First-principles data

At the PBEsol level, the (001) surface of stishovite (SiO2) (9.4 Å film) shows a VBM depth below vacuum of 6.69 eV. Experiment gives SiO2 (amorphous) an ionisation energy of 9.4 eV. According to PBEsol+D3(BJ), GeSSe (P3m1) has a ΔEf of -0.28 eV/atom. According to PBEsol, the (010) surface of WMoGeSi3 (Amm2) (9.1 Å film) has an E_vac − EF of 4.40 eV. At the PBE level, MgCdTeS (Cm) shows a mean separation ⟨d⟩ between sulfur and its 4 closest neighbors of 2.545 Å and a mean separation ⟨d⟩ between tellurium and its 4 closest neighbors of 2.825 Å. According to r²SCAN, the (100) surface of CoCuGe2 (Pmn21) (5.2 Å film) has a surface formation energy of 1.40 J/m². At the SevenNet-l3i5 (machine-learned potential) level, the (11-20) surface of RuCoSi2Sb2 (R3m) (4.2 Å film) shows a surface formation energy of 0.74 J/m². At the PBE level, the Si_{C}^0 defect (next to 1 Hf and 3 Si) in HfSiC2 (P63mc) (32-atom cell, from the pure elements) (remark: doubtful: it includes the strain energy of another functional's geometry) shows a defect formation energy of 1.32 eV. According to PBE, the (10-10) surface of HfZr2N3 (P-3m1) (8.4 Å film) has a nearest-neighbor distance averaged over all atoms of 2.157 Å, a slab thickness d between the centres of the outermost atoms of 7.087 Å and a minimum atomic pair distance r_min of 2.031 Å. At the SevenNet-l3i5 (machine-learned potential) level, Pt substituting for In in InAlO2 (P63/mmc) (1 in 8) shows a substitutional energy of -0.03 eV. According to revPBE, the (100) surface of NbAs2 (C2/m) (12.2 Å film) (remark: doubtful: it includes the strain energy of another functional's geometry) has a surface formation energy of 1.31 J/m². At the PBE level, the Sn_{Ga} defect in GaSb (I-4m2) (12.5% Sn) shows an average DOS within approximately ±0.4 eV of the Fermi level of 0.432 states/eV per atom. According to AM05, the (10-10) surface of MnFeTe2 (P-3m1) (3.5 Å film) has an average DOS within approximately ±0.2 eV of the Fermi level of 1.182 states/eV per atom, a DOS spin polarization near EF of -49.03 % and a maximum atom-resolved spin moment of 3.783 μB. According to revPBE+D3, an ultrathin sheet of ordered Sb2S1.5Se1.5 (Pmc21) (1 layer) (remark: doubtful) has a VBM depth below vacuum of 5.05 eV. According to PBE, Sr2CoMnO5 (P4/mmm) (remark: doubtful) has an average DOS within approximately ±0.4 eV of the Fermi level of 0.485 states/eV per atom and a DOS spin polarization near EF of -60.54 %. At the r²SCAN level, the (100) surface of TiCrO4 (Pmn21) (5.8 Å film) shows a VBM depth below vacuum of 6.11 eV. According to MACE-MPA-0 (machine-learned potential), Ta2W2C3N (Fmm2) has a ΔEf of -0.33 eV/atom. At the PBE0 level, the (11-20) surface of ScCdInO4 (R3m) (8.5 Å film) shows a VBM depth below vacuum of 6.68 eV. At the PBE+D3 level, the (11-20) surface of GaAlO3 (R3c) (9.8 Å film) shows a CBM depth below vacuum of 4.76 eV. At the PBEsol level, the Ta_{Mo} defect in MoGeSi (I4mm) (1 in 9) shows an average DOS within approximately ±0.4 eV of the Fermi level of 0.221 states/eV per atom. At the HSE06@PBE level, the (0001) surface of SnO2 (P3221) (12.5 Å film) shows a theoretical band gap Eg of 3.20 eV. In experiments on bulk SnO2 (tetragonal, P42/mnm), the band gap is 3.6 eV. According to HSE06, a neutral Ba vacancy in Ba2TiSnO6 (Amm2) (30-atom cell) has a theoretical largest eigenvalue gap in the neighborhood of the Fermi level of 3.056 eV, a theoretical occupied-unoccupied gap of 0.000 eV and a maximum atom-resolved spin moment of 0.228 μB. At the r²SCAN level, the (101) surface of Ni2TlS2 (I4/mmm) (10.7 Å film) shows an E_vac − EF of 4.80 eV. According to MACE-MPA-0 (machine-learned potential), Pb3Sn2Se2Te3 (C2) has an average volume per atom of 32.4 Å³ per atom. At the HSE03 level, the (010) surface of AlH3 (Pnnm) (3.7 Å film) shows a theoretical direct gap Eg,dir of 4.184 eV. In experiments on bulk AlH3 (R-3c), the optical gap is 3.72 eV (powder, UV-vis diffuse reflectance absorption edge). At the MACE-MPA-0+D3(BJ) (machine-learned potential) level, TeSeO6 (C2) shows an average volume per atom of 13.7 Å³ per atom. According to PET-OMat-S (machine-learned potential), the Al_{In}^0 defect in Cu2InAlO4 (P-3m1) (32-atom cell, from the pure elements) has a defect formation energy of -4.07 eV. According to PBE, a neutral Ta interstitial in TaWMoP3 (P3m1) (24-atom cell) has an average DOS within approximately ±0.4 eV of the Fermi level of 0.464 states/eV per atom. According to PBE, the (110) surface of B2 RuZr (Pm-3m) (11.4 Å film) has an average DOS within approximately ±0.2 eV of the Fermi level of 0.677 states/eV per atom. At the PBE level, the (100) surface of β-Ga2O3 (12.1 Å film) shows a VBM depth below vacuum of 7.03 eV. At the PBEsol level, the (11-20) surface of KSr2AsI2 (P-6m2) (9.0 Å film) shows a CBM depth below vacuum of 2.45 eV. According to LDA, the Rb_{i}^0 defect in RbLi2CaSe4 (Cm) (32-atom cell, from the pure elements) has a defect formation energy of 0.00 eV. At the PBEsol level, Cs3P2BrCl8 (C2/m) (remark: doubtful) shows a me* of 0.59 m0.